Computed values

* α-Ta2C (P-3m1), +2% biaxial strain in the (0001) plane, other dimensions held: LAK density of states within about 0.2 eV of the Fermi energy 0.224 states/eV per atom, mean Fermi speed 5.286 10⁵ m/s
* ordered Cd0.25Mg0.25Zn0.5Te (Pmm2, orthorhombic), +4.5% uniaxial strain along [010]: PBE+D3(BJ) computed band-gap energy 1.2 eV
* ordered PdSe0.75S1.25 (R3, rhombohedral), +0.8% biaxial strain in the (0001) plane: PW91 density of states within about 0.4 eV of the Fermi energy 0.580 states/eV per atom
* V2YLaO6 (Pmn2_1, orthorhombic): PBE density of states within about 0.4 eV of the Fermi energy 0.474 states/eV per atom, spin polarization around the Fermi energy 99.49 %, largest atomic spin magnetic moment 2.035 μB
* ReSSe (P-3m1, trigonal): LDA average volume per atom 17 Å3/atom
* K3Cl2Br (I4/mmm, tetragonal): PBE0@PBE computed minimum vertical band gap 6.774 eV
* ordered Zr0.5Ti0.5O2 (P-4m2, tetragonal), at 12 GPa: PET-MAD-S 1.6 (machine-learned potential) average volume per atom 10 Å3/atom
* CoNi2GeAl2 (P4mm), -1.2% uniaxial strain along [110]: PBE average volume per atom 12 Å3/atom
* ordered Zr0.5Ti0.5VO4 (C222, orthorhombic), -1.5% uniaxial strain along [100]: r²SCAN density of states within about 0.4 eV of the Fermi energy 0.401 states/eV per atom, spin polarization around the Fermi energy 99.50 %, largest atomic spin magnetic moment 1.046 μB
* NiCo2FeB2 (Fmm2, orthorhombic), -3% biaxial strain in the (100) plane, other dimensions held: WC density of states within about 0.2 eV of the Fermi energy 0.921 states/eV per atom, spin polarization around the Fermi energy -46.52 %, largest atomic spin magnetic moment 1.780 μB
* TlGa2P3 (I-4m2), on the lattice of TlIn2P3: LDA (remark: doubtful) elastic modulus C44 41.66 GPa, ν (Hill average) 0.120, polycrystalline longitudinal sound velocity 4.101 km/s, polycrystalline transverse sound velocity 2.695 km/s, Debye temperature from elastic constants 298.6 K
* ordered Mg0.5Cd0.25Zn0.25S (Pm, monoclinic), +0.75% biaxial strain in the (010) plane: HSE06@PBE computed minimum vertical band gap 3.086 eV
* Ba2FeNbO6 (barium iron niobate) (P4/mmm, tetragonal), spins alternating (110) planes: PBE total magnetic moment per atom 0.0 μB per atom
* PbFCl-type zirconium oxysulfide, -3% uniaxial strain along [110]: LDA lowest Γ-point phonon frequency excluding acoustic modes (imaginary reported as negative) 175.6 cm^-1
* Ge (germanium) (I4/mmm, tetragonal): Tersoff (force field) B_0 68 GPa [measured: Ge (Fd-3m): bulk modulus = 77.2 GPa (isothermal)]
* TaGeSi (P4/mmm, tetragonal): r²SCAN density of states within about 0.2 eV of the Fermi energy 0.249 states/eV per atom
* Au2CaO4 (I4_1/a, tetragonal): r²SCAN (remark: doubtful) E_f -1.3 eV/atom
* CrOCl (chromium(III) oxychloride), nanosheet: PBE+U total magnetic moment per atom 1.0 μB per atom
* ordered In0.25Ga0.375Al0.375N (Pm, monoclinic): PET-OMAD-S (machine-learned potential) lowest Γ-point phonon frequency excluding acoustic modes (imaginary reported as negative) 85.26 cm^-1
* PtTiSiGe (Pmn2_1, orthorhombic), +3% uniaxial strain along [100]: PET-OMat-S (machine-learned potential) average volume per atom 16 Å3/atom
* ordered Sr0.5Ca0.5Pd2As2 (C2/m, monoclinic), on the lattice of SrCaNi4As4: PBEsol average nearest-neighbor distance 2.521 Å, average nearest-neighbor distance at the 4-coordinate Pd site 2.432 Å
* ordered Ta0.75Nb0.25C (P2/c, monoclinic): LDA density of states within about 0.4 eV of the Fermi energy 0.321 states/eV per atom
* ordered Al0.75In0.25 (Pm-3m, cubic), -0.75% biaxial strain in the (111) plane: PBE (remark: without LO-TO splitting) highest Γ-point phonon frequency 241 cm^-1
* CuO (cupric oxide) (P4_2/mmc, tetragonal), at 6 GPa: PBE a 2.903 Å, c 5.167 Å, crystallographic density D_x 6.069 g/cm3, average nearest-neighbor distance 1.943 Å, d_min(O–first shell) 1.943 Å, first-shell O bond distance (max.) 1.943 Å [measured: CuO (tenorite, C2/c) at ambient pressure: density = 6450 kg/m³]
* AlCuNb2 (Pmmm, orthorhombic), -0.5% biaxial strain in the (001) plane: PBEsol (remark: doubtful) mean Fermi speed 3.586 10⁵ m/s
* NiPd (P-6m2, hexagonal), +0.75% biaxial strain in the (10-10) plane: CHGNet 0.3.0 (machine-learned potential) E(ε) − E(0) 1.029 meV atom⁻¹, average in-plane stress (tensile positive) 1.649 GPa
* ZrMoN2 (P-6m2), +1% biaxial strain in the (0001) plane: PET-OMAD-S (machine-learned potential) average volume per atom 13 Å3/atom
* MgO (magnesium oxide): r²SCAN average volume per atom 9 Å3/atom [measured: volume = 9.35 Å³/atom (300 K, diffraction)]
* HfO2 (hafnium oxide) (P4_2/nmc, tetragonal), -2% biaxial strain in the (110) plane: MACE-MPA-0 (machine-learned potential) E(ε) − E(0) 12.08 meV atom⁻¹, average in-plane stress (tensile positive) -9.140 GPa
* B2 CdSr: PBE+D3 average volume per atom 33 Å3/atom [measured: volume = 32.07 Å³/atom (diffraction)]
* NiLa2SiO6 (P4/mmm, tetragonal): optB88-vdW (remark: not the ground state) total magnetic moment per atom 0.1 μB per atom
* Ga7P6As (R3m, rhombohedral): PET-OMAD-S (machine-learned potential) E_f -0.4 eV/atom